Calculated properties

* PbTiO3 in P4mm, neutral Pb vacancy, 30-atom cell, from the pure elements: PBEsol (remark: doubtful: it includes the strain energy of another functional's geometry) defect formation enthalpy ΔHf 4.19 eV
* CoAl in P213, neutral Co-on-Al antisite, 32-atom cell: PBE (remark: doubtful: the average over energy may be far from the value at the Fermi level itself, and can even change the other way) mean density of states in a window of roughly ±0.4 eV centred on EF 0.870 states/eV per atom
* Y2PtPdBi2 in R3m, (11-20) surface, 7.0 Å film: PET-MAD-S 1.6 (machine-learned potential) surface energy per unit area 1.15 J m-2
* monoclinic YNbO4 in P2/c, point defect W_Nb, substituted fraction x = 1/4: r2SCAN (remark: doubtful: it includes the strain energy of another functional's geometry) substitutional energy 3.26 eV
* β-CdH2O2, sheet, 2 ML: optB88-vdW electron band mass 0.32 m0
* rhombohedral CdCl2 in R-3m, sheet, 1 ML: PET-OMat-S+D3(BJ) (machine-learned potential) ΔHf -1.30 eV/atom
* RhAl, (110) film, around 8 Å in thickness: LDA workfunction 4.87 eV
* 4H-SiC(10-10) surface in P63mc, 10.7-Å-thick slab passivated with hydrogen: PBE+D3(BJ) theoretical band-gap energy 2.67 eV [experiment: bulk SiC (4H, P63mc): band gap = 3.23 eV (300 K)]
* ZrN in P63/mmc, neutral N vacancy, 36-atom cell: SCAN mean density of states in a window of roughly ±0.4 eV centred on EF 0.280 states/eV per atom
* monoclinic W2Mo(100) surface in C2/m, 19.1 Å thin film: PET-OMat-S (machine-learned potential) surface energy per unit area 3.53 J m-2
* tetragonal LiFeO2(001) surface in I41/amd, 8.1 Å thin film: rigid-ion Morse (force field) surface energy per unit area 2.21 J m-2
* GeSi2N4 in Pm, neutral N vacancy (site 5 of 8), 28-atom cell: PBEsol (remark: doubtful) total spin moment per cell 0.247 Bohr magnetons, highest spin moment of any atom 0.035 Bohr magnetons
* orthorhombic LiAg3O2 in Ibam: PBEsol lattice constant a 5.921 Å, b-axis lattice constant 9.800 Å, c lattice constant 5.638 Å [experiment: a = 5.974, b = 9.945, c = 5.694 Å (diffraction, on the paper's own axes)]
* ScInGaN3 in P21/m: PET-OMAD-S (machine-learned potential) lowest optical-branch frequency at the BZ center (negative for an imaginary mode) 109.3 cm⁻¹
* monoclinic Cr3S4(001) surface in C2/m, 15.5 Å thin film: PET-OMat-S (machine-learned potential) (remark: not the ground state) surface energy per unit area 1.25 J m-2
* MnNbAs2, (10-10) film, around 9 angstroms thick, outermost arsenic swapped out for phosphorus: PBEsol net magnetic moment μ 0.83 μB/atom
* RuAuGe2 in Pmn21, (100) surface, 5.5 Å film: LDA workfunction 4.91 eV
* monoclinic ordered Ga0.25Al0.75(100) surface in P21/m, 13.3 Å thin film: PBE mean density of states in a window of roughly ±0.2 eV centred on EF 0.416 states/eV per atom
* monoclinic WHfSe4 in Cm: LDA mean density of states in a window of roughly ±0.2 eV centred on EF 0.515 states/eV per atom
* BAs, point defect Ge_As in a sheet, substituted fraction x = 1/16: PBEsol (remark: doubtful) total spin moment per cell 0.500 Bohr magnetons, highest spin moment of any atom 0.021 Bohr magnetons
* tetragonal WMo2(110) surface in I4/mmm, 4.4 Å thin film: r2SCAN surface energy per unit area 3.03 J m-2
* tetragonal CaBeTiPb2(100) surface in P4/nmm, 6.7 Å thin film: PBE mean nearest-neighbour distance 2.727 Å, slab thickness between the outermost nuclei 5.252 Å, separation of the closest pair of atoms 2.518 Å
* monoclinic TaNb2N3 in Cm, point defect C_N (next to 3 Nb and 3 Ta), substituted fraction x = 1/18: MACE-MPA-0 (machine-learned potential) substitutional energy 2.05 eV
* orthorhombic SrZrO3 in Imma: rSCAN (remark: doubtful: it includes the strain energy of another functional's geometry) ΔHf -3.65 eV/atom [experiment: SrZrO3 (Pnma): formation enthalpy = -1767.3 kJ/mol, or -3.6634 eV/atom (298 K)]
* Li4Fe4PAs3 in Amm2, Au substituting for Li (next to 5 As and 4 Fe), 12.5% Au: LDA mean density of states in a window of roughly ±0.4 eV centred on EF 0.575 states/eV per atom
* monoclinic Sr2ZnWO6(010) surface in P21/c, 5.7 Å thin film: PET-OMAD-S (machine-learned potential) surface energy per unit area 0.93 J m-2
* monoclinic BaMoAsPO8 in Cm: PW91 net magnetic moment μ 0.17 μB/atom
* monoclinic AlNbN2Br2 in Pm, sheet, 2 ML: vdW-DF-cx (remark: doubtful) ionization energy 5.62 eV
* layered LiCoO2(11-20) surface in R-3m, 4.2 Å thin film: MACE-MPA-0 (machine-learned potential) surface energy per unit area 1.29 J m-2
* ordered chalcopyrite ZnSnP2(110) surface, 7.9 Å thin film: PBE CBM depth below vacuum 4.42 eV [experiment: ZnSnP2 (chalcopyrite, I-42d): electron affinity = 4.25 eV]
* AgAl in R-3m, (11-20) surface, 8.7 Å film: r2SCAN theoretical band-gap energy 0.00 eV
* tetragonal Fe2PCl in P4mm, sheet, 2 ML: rev-vdW-DF2 mean density of states in a window of roughly ±0.2 eV centred on EF 0.676 states/eV per atom, electron spin polarization in an energy window around EF -21.46 %, highest spin moment of any atom 2.147 Bohr magnetons